Calculated properties

We ran r2SCAN+U on NiW$_2$O$_6$ (P4$_2$/mnm) and found that its net magnetic moment is 0.00 μB/atom.
When grossite (monocalcium dialuminate) is calculated with DFT-r2SCAN, the volume is 12.4 Å³/atom. Measurements on it find a volume of 12.43 Å³/atom (diffraction).
We ran DFT-HSE06 on Cu$_2$TiSe$_3$ (C2/m) and found that its calculated least direct gap is 1.19 eV, its calculated band gap with spin-orbit coupling is 0.94 eV, its density is 5.79 g/cm³ and its energy above competing phases is 22 meV/atom.
We ran r2SCAN+rVV10 on GeAt$_2$ (P$\bar{3}$m1) and found that its calculated band gap is 1.46 eV.
We ran r2SCAN+rVV10 on Cd$_2$SnSiAs$_4$(100) (I$\bar{4}$) and found that its surface energy is 0.85 J/m2.
When tantalum(III) fluoride (C2/m) is calculated with r2SCAN+rVV10, the density is 7.58 g/cm³, the energy above competing phases is 294 meV/atom and the cohesive energy is 5.56 eV/atom.
We ran DFT-r2SCAN on KMnSe$_2$ (R$\bar{3}$m) and found that its largest atomic moment is 3.88 μB, its magnetisation is 0.00 T, its size of the spin polarisation at Fermi level is 0.00 % and its lead of parallel spins over the best other order is -13.8 meV per magnetic atom.
We ran phonons at Γ and the response to a field (r2SCAN) on Be$_2$GeSiN$_4$ (I$\bar{4}$) (temperature: 300, bands: hse06, carriers: holes, doping: 19) and found that its static permittivity, as AMSET was given it is 8.7 and its polar phonon's effective energy is 108 meV.
When CsNaV$_2$O$_6$(010) (C2/c) is calculated with DFT-r2SCAN, the surface energy is 0.20 J/m2.
When TaV$_3$O$_4$(PO$_4$)$_4$ (P4) is calculated with r2SCAN+U, the volume is 11.3 Å³/atom.
We ran DFT-HSE06 on ZnSi2C2 (R-3m) and found that its calculated band gap is 0.00 eV.
We ran DFT-r2SCAN on TlCuZrTe3 (Cmcm) and found that its density is 7.12 g/cm³, its cohesive energy is 3.77 eV/atom and its states at Fermi level is 0.032 per eV per atom.
When SbAsSe2S (P21/c) is calculated with DFT-HSE06, the calculated least direct gap is 2.07 eV.
We ran DFT-r2SCAN on the (100) surface of Zn3P4S (Pna21) and found that its ionization energy is 5.20 eV.
When AgCd$_4$P$_{11}$ (F$\bar{4}$3m) is calculated with DFT-r2SCAN, the formation energy is -0.04 eV/atom.
When barium metatantalate (Fm$\bar{3}$m) is calculated with DFT-r2SCAN, the bulk modulus is 190 GPa.
We ran DFT-r2SCAN on Ho$_2$Rh$_3$Ge (R$\bar{3}$m) and found that its density is 11.34 g/cm³, its energy above competing phases is -18 meV/atom and its states at Fermi level is 0.52 per eV per atom.
We ran DFT-r2SCAN on YCu$_6$Si$_2$ (P4/mmm) and found that its formation energy is -0.31 eV/atom.
When Y$_6$C$_2$O$_2$N (C2/m) is calculated with Meep, on r2SCAN, the wire-grid extinction ratio at 248 nm is 20.1 dB and the wire-grid transmittance at 248 nm is 52 %.
We ran r2SCAN+U on Y$_2$Mo$_2$O$_7$ (I4$_1$/a) and found that its shear modulus is 92 GPa and its Young's modulus is 239 GPa.
When BiSbAsTe$_3$SI (R3m) is calculated with DFT-HSE06, the calculated least direct gap is 0.85 eV.
We ran DFT-HSE06 on CuAs2 (Pca21) and found that its calculated band gap is 1.03 eV.
We ran DFT-r2SCAN on the (100) surface of Nb5TcNi2B6 (Cm) (no spin) and found that its surface energy is 3.13 J/m2.
When w-boron nitride (P6$_3$mc) is calculated with DFT-HSE06, the calculated band gap is 6.53 eV. In the lab, BN (hexagonal, P63/mmc) shows a band gap of 6.4 eV (approximate).